First-principles data

O6Pb2TiZr in P4mm, tetragonal, biaxial ε_∥ = -1.2%, (001) plane / HSE06 hybrid DFT / calculated bandgap 2.96 eV
Ge3N8Si3 in C2, monoclinic, uniaxial [001] strain of -1.2% / GLLB-SC / calculated bandgap 4.94 eV
PbSi4CGe4 in R3m / r2SCAN+rVV10 / calculated bandgap 0.00 eV
FeCo3 in P4/mmm, +1% biaxial strain in the (100) plane / GGA-PBE / calculated bandgap 0.00 eV
In in I4/mmm, tetragonal / AM05+SOC / calculated bandgap 0.00 eV; vs expt.: band gap 0 eV (a metal, no gap)
CdS3Zn2 in R3, rhombohedral, +2% (0001) biaxial strain, out-of-plane dimension fixed / HSE06@PBE / calculated bandgap 2.50 eV
GeLaO8SiTa in I-4m2, tetragonal, biaxial ε_∥ = -1.5%, (100) plane / HSE06@PBE / calculated bandgap 5.04 eV
S7SeSn3Ti in P3m1, trigonal / HSE06 hybrid DFT / calculated bandgap 0.90 eV
In2AlGaO6 in Cm, +3% biaxial strain in the (100) plane / WC / calculated bandgap 1.57 eV
MnCl2, sheet / revPBE (remark: not the ground state) / calculated bandgap 2.21 eV
FeNi2Re in Pmmm, orthorhombic / GGA-PBEsol (remark: not the ground state) / calculated bandgap 0.00 eV
MgO2Zn in P3m1, trigonal, uniaxial strain ∥ [0001]: +3.6%, transverse dimensions constant / r2SCAN meta-GGA / calculated bandgap 2.11 eV; vs expt.: Mg0.5Zn0.5O (alloy): band gap 4.5 eV (film, metastable solid solution)
WMo3N4 in P-3m1, -1% biaxial strain in the (0001) plane / GGA-PBEsol / calculated bandgap 0.00 eV
In2PAs in P-4m2 / HSE06 hybrid DFT / calculated bandgap 0.96 eV
EuO in Fm-3m, cubic, uniaxial [111] strain of -0.5% / LAK / calculated bandgap 0.00 eV; vs expt.: unstrained EuO (Fm-3m): optical gap 1.11 eV (298 K, optical absorption)
GaKSSe, two-dimensional structure / GGA-PBE / calculated bandgap 0.00 eV
cubic SrTiO3 in Pm-3m / GW (G0W0 from PBEsol) / calculated bandgap 3.45 eV; vs expt.: band gap 3.2 eV (bulk)
Cd2SeSO6 in Pm / HSE06@PBE / calculated bandgap 3.77 eV
rock salt MgS in Fm-3m, cubic / GW (G0W0 from PBE) / calculated bandgap 4.17 eV
C2HfTa in R-3m, rhombohedral / WC / calculated bandgap 0.00 eV
monoclinic NbTe2 in C2/m / optB88-vdW / calculated bandgap 0.00 eV; vs expt.: band gap 0 eV (a metal, no gap)
α-P2W, biaxial ε_∥ = -2%, (100) plane / GGA-PBEsol / calculated bandgap 0.00 eV; vs expt.: unstrained P2W (Cmc21): band gap 0 eV (a metal, no gap)
C6Si5Sn in P3m1, trigonal, under an applied pressure of 5 GPa / HSE06@PBE / calculated bandgap 1.68 eV
CuPt-ordered GaInP2 / RPBE / calculated bandgap 0.84 eV; vs expt.: band gap 1.8 eV (spontaneously ordered sample, approximate value)